We ran HSE06 + spin-orbit coupling on hole-type charge carriers in HfW₂O₈ (hafnium tungstate) (No. 164) and found that its Seebeck coefficient α for a doping density of 1e+18/cm³ at 300 K is 781 μV/K, its Seebeck coefficient α for a doping density of 1e+19/cm³ at 300 K is 583 μV/K, its Seebeck coefficient α for a doping density of 1e+20/cm³ at 300 K is 385 μV/K and its Seebeck coefficient α for a doping density of 1e+21/cm³ at 300 K is 191 μV/K. We ran r2SCAN on TeSe (No. 1) (remark: signs depend on the cell's orientation) and found that its nonlinear optical coefficient d33 is -3.16 pm/V, its nonlinear optical coefficient d32 is 2.88 pm/V, its nonlinear optical coefficient d31 is 2.25 pm/V and its nonlinear optical coefficient d23 is 2.21 pm/V. When Ba₂Co₂ClF₇ (No. 11) is calculated with r²SCAN+U (remark: without LO-TO splitting), the ω_max(Γ) is 502 cm⁻¹. We ran r2SCAN on Sm₂O₂(CN₂) (No. 164) and found that its high-frequency dielectric constant is 3.90, its ε0 − ε∞ is 7.12, its refractive index (RI) is 1.97, its n_max − n_min is 0.282, its sub-bandgap reflectance is 0.107 and its clamped-ion polarisability is 12.3 Å³ per formula unit. When LiSr₃Be₃(BO₃)₃F₄ (No. 160) is calculated with r2SCAN (remark: signs depend on the cell's orientation), the piezoelectric polarisation per unit strain, e15 is -0.16 C/m2, the piezoelectric polarisation per unit strain, e22 is 0.60 C/m2, the piezoelectric polarisation per unit strain, e31 is -0.04 C/m2 and the piezoelectric polarisation per unit strain, e33 is -0.26 C/m2. When α-quartz germania (No. 152) is calculated with r2SCAN, the high-frequency dielectric constant is 2.95, the ε0 − ε∞ is 2.97, the refractive index (RI) is 1.72, the n_max − n_min is 0.028, the sub-bandgap reflectance is 0.070 and the clamped-ion polarisability is 3.83 Å³ per formula unit. In the lab, GeO2 (P3121) shows a refractive index of 1.735 (quartz) and a size of the birefringence of 0.04 (hexagonal). In the lab, GeO2 (P42/mnm) shows an electronic permittivity of 4.4 (along c). We ran r2SCAN on Sc₅Si₃ (No. 193) (at 300 K) and found that its phonon frequency below which 50% of the heat is carried is 85 cm⁻¹ and its phonon frequency below which 90% of the heat is carried is 188 cm⁻¹. When holes in cotunnite-type PbBr2 (Pnma) is calculated with r²SCAN + spin-orbit coupling, the Seebeck coefficient α for a doping density of 1e+18/cm³ at 600 K is 818 μV/K, the Seebeck coefficient α for a doping density of 1e+19/cm³ at 600 K is 620 μV/K, the Seebeck coefficient α for a doping density of 1e+20/cm³ at 600 K is 422 μV/K and the Seebeck coefficient α for a doping density of 1e+21/cm³ at 600 K is 223 μV/K.